First-principles data

Ti3NbMn4 [Pmmm], Cd substituting for Mn (next to 4 Nb and 4 Ti), 12.5% Cd
functional: TM
remark: doubtful
net magnetic moment of the simulation cell (spin only): 1.79 Bohr magnetons

ordered Mg0.5Zn0.5O [Pmc2_1], neutral H at an interstitial site, 32-atom cell, from the pure elements
functional: HSE06 hybrid DFT
remark: doubtful: it includes the strain energy of another functional's geometry
formation enthalpy: 2.19 eV

LaBS3 [P2_1/m], (1 0 0)-oriented surface, 20.1 Å film
functional: LAK
calculated Eg: 2.09 eV
experimental value: bulk LaBS3 (Pna21): band gap 3.18 eV

NbTi2SnS8 [C2], sheet, 1 layer
functional: r2SCAN+D3(BJ)
density of states within about 0.2 eV of the Fermi energy: 0.358 states/eV per atom

Hf3Au2Al [Fd-3m], neutral Au-on-Al antisite, 24-atom cell, from the pure elements
functional: PET-OMat-S (machine-learned potential)
formation enthalpy: 0.78 eV

AuSn3Sb [P2_1/c], (1 0 0)-oriented surface, 9.6 Å film
functional: HISS
remark: doubtful: it includes the strain energy of another functional's geometry
surface energy: 0.34 J/m²

ordered Zr2CTe0.5Se0.5 [P-6m2], (11-20)-oriented surface, 3.5 Å film
functional: HSE06 hybrid DFT
remark: doubtful: it includes the strain energy of another functional's geometry
surface energy: 1.41 J/m²

ordered Ba0.5Sr0.5Ca2PSb [I4mm]
functional: SevenNet-l3i5 (machine-learned potential)
Hill-averaged shear modulus GH: 9.68 GPa
VRH Young's modulus: 25.60 GPa
Γ-point frequency of the computational cell's topmost phonon branch: 332.6 1/cm
E_mix (ref. BaCa2PSb and SrCa2PSb, both P4mm): -1.207 meV per atom
Poisson's ratio (Hill): 0.323
longitudinal sound velocity vl (polycrystalline): 3.494 km s⁻¹

Si2C [I-4m2], neutral Si vacancy (next to 2 C), 54-atom cell, Si-rich
functional: r2SCAN meta-GGA
remark: doubtful
formation enthalpy: -0.14 eV

Cs2LiCrBr6 [P-3m1], (10-10) surface, 12.9 Å film
functional: DFT (PBEsol)
E_vac − E_VBM: 5.12 eV

Sr2CuFeO3S [P4/nmm], (100) surface, 7.7 Å film
functional: HSE06 hybrid DFT
electron affinity χ: 2.62 eV

CaGa3Al [I4mm]
functional: r2SCAN meta-GGA
density of states within about 0.2 eV of the Fermi energy: 0.179 states/eV per atom

LaScCu4 [P6/mmm], (10-10) surface, 14.6 Å film
functional: HSE06 hybrid DFT
calculated Eg: 0.00 eV

TiNbGa6 [P4/mmm], Si replacing Ga (next to 8 Ga and 4 Nb), 1 in 24
functional: DFT (PBEsol)
substitutional energy: 0.17 eV

TbIr2B2 [Fddd], (0 1 0)-oriented surface, 4.6 Å film
functional: DFT (PBEsol)
⟨dNN⟩: 2.134 Å
film thickness (nucleus to nucleus): 3.269 Å
min. internuclear distance: 1.956 Å

RuPt4NiGe4 [Amm2], neutral Ge vacancy (next to 2 Ni, 4 Pt and 2 Ru), 30-atom cell
functional: r2SCAN+SOC
density of states within about 0.4 eV of the Fermi energy: 0.440 states/eV per atom

ordered In0.25Ga0.75P0.5Sb0.5 [R3m], neutral Ga-on-P antisite defect (site 2 of 2), 32-atom cell, from the pure elements
functional: r2SCAN meta-GGA
formation enthalpy: 1.61 eV

Zr3Ti3Ir2 [R32]
functional: vdW-DF3-opt2
density of states within about 0.4 eV of the Fermi energy: 1.238 states/eV per atom

Ir2Co3 [I4/mmm]
functional: HSE06 hybrid DFT
density of states within about 0.2 eV of the Fermi energy: 0.419 states/eV per atom
spin polarization P close to the Fermi level: -2.48 %
maximum local spin moment: 2.173 Bohr magnetons

RhCo8S8 [I4/mmm], Zn replacing Co, 1 in 16
functional: optB88-vdW
density of states within about 0.4 eV of the Fermi energy: 0.484 states/eV per atom

Zr2ZnGa3 [R-3m]
functional: BEEF-vdW
density of states within about 0.4 eV of the Fermi energy: 0.479 states/eV per atom

TiSn4S9Se [Cm], isolated sheet, 2 layers
functional: rVV10
cleavage energy: 0.38 J/m²

IrCo2Ga [F-43m], Mn replacing Co (next to 4 Co and 4 Ir), 1 in 16
functional: r2SCAN meta-GGA
remark: doubtful
net magnetic moment of the simulation cell (spin only): 31.05 Bohr magnetons

YNi2Sb2 [P4/nmm], (1 0 0)-oriented surface, 8.7 Å film
functional: DFT-LDA
remark: doubtful: it includes the strain energy of another functional's geometry
surface energy: 1.03 J/m²

ordered Ga0.5Al0.5As0.5Sb0.5 [R3m], Zn replacing Ga (next to 4 As), 1 in 8
functional: r2SCAN-L
remark: doubtful: it includes the strain energy of another functional's geometry
substitutional energy: 0.41 eV

HfPtGe [P31m], Ir replacing Pt, 1 in 9
functional: OFR2
remark: doubtful: the cells may differ in a second way, such as a distortion that only some of them made, so their differences needn't come from the stated change
density of states within about 0.4 eV of the Fermi energy: 0.364 states/eV per atom

A15 Mo3Pt, Ga replacing Mo, 1 in 24
functional: SCAN+rVV10
density of states within about 0.4 eV of the Fermi energy: 0.929 states/eV per atom

Hf3Ir2Au3 [P-62m], neutral Ir vacancy, 24-atom cell, from the pure elements
functional: MS1
remark: doubtful: it includes the strain energy of another functional's geometry
formation enthalpy: 2.07 eV

Zn12SiGe5O24 [P1]
functional: r2SCAN meta-GGA
static k value: 7.7

KInO2 [P6_3/mmc]
functional: DFT (PBEsol)
minimum optical phonon frequency ω_min at the Γ point (imaginary modes negative): 52.68 1/cm

Rb3Na6Sb2AsO12 [I222]
functional: HSE06 hybrid DFT
remark: doubtful: it includes the strain energy of another functional's geometry
E_mix (ref. RbNa2SbO4 and RbNa2AsO4, both I-42m): 3.252 meV per atom

IrRh2Co5 [C222_1]
functional: r2SCAN meta-GGA
crystal density: 11.58 g/cc
⟨dNN⟩: 2.555 Å
a: 5.164 Å
lattice parameter b: 14.89 Å
c-axis lattice parameter: 5.165 Å
average nearest-neighbor distance around Rh (CN = 12): 2.615 Å